Y₂Zr₅N₈ (R3̄m, rhombohedral) by DFT (r2SCAN) → formation energy -1.8 eV per atom
BiGe₁₆Te₁₅ (R3̄m, rhombohedral) by r²SCAN+rVV10 → magnetic moment 0.0 μB per atom
Mg₄PoSe₃ (P3̄m1, trigonal) by G0W0 from r²SCAN (with r²SCAN's spin-orbit coupling added) → calculated least direct gap by G0W0 with spin-orbit coupling 0.90 eV, calculated excess of the least direct gap over the band gap by G0W0 with spin-orbit coupling 0.00 eV
TiB (P63/mmc) by DFT (r2SCAN) → volume 11 Å³ per atom; vs measured: TiB (Pnma): volume = 10.67 Å³/atom (diffraction)
ordered GeTe₀.₅Se₀.₅ (P2/m, monoclinic) by hybrid DFT (HSE06) → calculated least direct gap 0.57 eV, calculated band gap with spin-orbit coupling 0.33 eV
Bi₁₆CrMoSb₁₄Te₄₈ (Cm, monoclinic) by r²SCAN+rVV10 → volume 34 Å³ per atom
NaSc5N5 (P4/mmm) by r²SCAN, for its lowest face → surface energy 0.19 J/m², work function 3.14 eV
GeSi₂C₃ (Cmc2₁, orthorhombic), (010) slab by r²SCAN+rVV10 → ionization energy 5.6 eV
Ga₂S₃ (P6₃cm, hexagonal) by r²SCAN+rVV10 → magnetic moment 0.0 μB per atom
NiPt (R3̄m, rhombohedral) by DFT (r2SCAN) → density 15.74 g/cm³, energy above competing phases 20 meV/atom, cohesive energy 5.28 eV/atom, states at Fermi level 0.61 per eV per atom
Zr₃Al₃N (Fd3̄m, cubic) by DFT (r2SCAN) → shear modulus 94 GPa, Young's modulus 232 GPa
chalcopyrite MgSiAs₂ (I4̄2d, tetragonal) by DFT (r2SCAN) → volume 23 Å³ per atom
IrAsTe (P2₁3, cubic), (110) slab by r²SCAN+rVV10 → surface energy 1.8 J/m²
La₂TeO₆ (P1, triclinic) by hybrid DFT (HSE06) → calculated band gap 4.8 eV; vs measured: La2TeO6 (P212121): band gap = 4.3 eV (powder, diffuse reflectance)
CoNi₇Si₈ (P1̄, triclinic) by DFT (r2SCAN) → calculated band gap 0.0 eV
YAl2N3 (Cmc21), Be on Al's site by derived from HSE06, and from the study of a defect (r²SCAN, against HSE06's band edges, with one trapped carrier's self-interaction removed) → distance of the dopant's acceptor level from the nearer band edge 0.82 eV
Li₃AuO (Pm3̄m, cubic) by r²SCAN+rVV10 → volume 12 Å³ per atom
KBeN (Cmce, orthorhombic) by DFT (r2SCAN) → volume 14 Å³ per atom
Li3CuMo2O8 (R3) by r²SCAN+U → density 3.52 g/cm³, energy above competing phases 21 meV/atom
Na₁₂V₄O₁₅(O₂) (P1, triclinic) by hybrid DFT (HSE06) → calculated least direct gap 4.76 eV
PoO₂ (Pbca, orthorhombic) by DFT (r2SCAN) → density 8.99 g/cm³, energy above competing phases 33 meV/atom, cohesive energy 3.67 eV/atom; vs measured: PoO2 (cubic, Fm-3m): density = 8.9 g/cm³ (298 K)
Mn₈Co₁₃As₈ (I4̄m2, tetragonal) by DFT (r2SCAN) → volume 12 Å³ per atom
Ba₂Pd₆Si (R3̄m, rhombohedral), (112̄0) slab by DFT (r2SCAN) → work function 3.1 eV
CsC₈ (P6/mmm, hexagonal) by DFT (r2SCAN) → shear modulus 68 GPa, Young's modulus 167 GPa
LaAlN₂ (P4/nmm, tetragonal) by r²SCAN+rVV10 → volume 13 Å³ per atom
Be₁₅Al₄O₂₁ (P31m, trigonal), neutral Al vacancy defect by DFT (r2SCAN) → change of the net moment by a vacancy 3 μB
AgI (P3̄m1, trigonal) by the study of doping limits (r²SCAN+rVV10, against HSE06's band edges) → p-type doping limit above the valence-band top -0.03 eV, n-type doping limit below the conduction-band bottom 0.98 eV
BeHgSi₂As₄ (I4̄, tetragonal), H interstitial by the study of a defect (r²SCAN+rVV10, against HSE06's band edges) → defect's formation energy in mid-gap, under the growth that favours it 1.74 eV
Cu₂Te (P3̄m1, trigonal) by DFT (LDA) → volume 17 Å³ per atom
W₂₆C₂₇H (Amm2, orthorhombic), spin polarization neglected by DFT (r2SCAN) → density 15.04 g/cm³, cohesive energy 7.77 eV/atom, states at Fermi level 0.215 per eV per atom
Sc₂₉S₃₅ (R3̄, rhombohedral) by r²SCAN+rVV10 → formation energy -2.2 eV per atom
Mg₉Sb₂AsN₃ (P4/mmm, tetragonal) by r²SCAN+rVV10 → bulk modulus 90 GPa